tetragonal SrTiO3 (I4/mcm) by DFT-r2SCAN -> V/N 11.9 Å3/atom [measured: volume = 11.84 Å³/atom (diffraction)]
YP (I4/mmm) by MACE-MPA-0 (machine-learned potential) -> V/N 22.8 Å3/atom [measured: YP (Fm-3m): volume = 22.69 Å³/atom (diffraction)]
cubic BAs, (110) facet, thickness t = 15.3 Å by HSE06@PBE -> theoretical band gap E_g 1.08 eV [measured: BAs (cubic, F-43m): band gap = 2.1 eV (single crystal, (110) face, approximate, interior of cleaved surface, p-type, possible tip-induced band bending, scanning tunnelling spectroscopy)]
LiF, substitutional sulfur impurity at the fluorine site (SF), 1-in-16 replacement by DFT-PBE -> total spin moment per cell 1 μB, largest atomic spin magnetic moment 0.692 μB
TaSiAs (P4/nmm), substitutional zirconium impurity at the tantalum site (ZrTa), dopant: Zr, 25% by DFT-r2SCAN -> lattice constant a 3.526 Å, lattice constant c 7.981 Å, mean dopant-site bond length (CN = 9) 2.741 Å, volumetric strain based on volume per atom 2.840 %
perovskite KMgF3 (Pm-3m), Ga substituting for Mg, 1 in 8 by DFT-PBEsol -> lattice constant a 4.020 Å, mean dopant-site bond length (CN = 6) 2.086 Å, volumetric strain based on volume per atom 2.682 %
In2GaSb3 (Imm2) by PW91 (remark: doubtful) -> θ_D^el 205.2 K
TiReGe (P31m), neutral Ge-on-Ti antisite, 27-atom cell by rSCAN -> average DOS within approximately ±0.4 eV of the Fermi level 0.313 states/eV per atom
CdCl2 (P-3m1) by SevenNet-0+D3(BJ) (machine-learned potential) -> V/N 25.7 Å3/atom [measured: CdCl2 (R-3m): volume = 24.94 Å³/atom (diffraction)]
ZnSiO3 (C2/m), neutral zinc-on-silicon antisite defect (ZnSi), relative to the pure elements, supercell of 30 atoms by r2SCAN+rVV10 (remark: doubtful: it includes the strain energy of another functional's geometry) -> energy of formation 7.96 eV
HfSnO4 (Cmmm), (010) facet, thickness t = 10.4 Å by DFT-PBEsol -> E_vac − E_CBM 5.86 eV
InGa2As3 (Imm2), (010) facet, thickness t = 12.5 Å by DFT-r2SCAN -> theoretical min. direct gap 1.116 eV
SiGe (Ama2) by DFT-PBE -> theoretical band gap E_g 0.43 eV [measured: Si0.5Ge0.5 (alloy, amorphous): optical gap = 1.43 eV (film, hydrogenated a-Si,Ge:H, about 50 at.% Ge, magnetron sputtered, Tauc plot)]
PbCdTe2 (R-3m), (11-20) surface, 6.6 Å film by DFT (LDA) -> electron work function 4.81 eV
rhombohedral Bi, (11-20) facet, thickness t = 9.2 Å by DFT-PBE -> surface energy σ 0.31 J/m^2 [measured: Bi (phase not stated): mean surface energy = 0.521 J/m² (512 K, in vacuum or argon)]
Ag2In3 (P-3m1), (0001) facet, thickness t = 11.7 Å by DFT-PBEsol -> average DOS within approximately ±0.2 eV of the Fermi level 0.404 states/eV per atom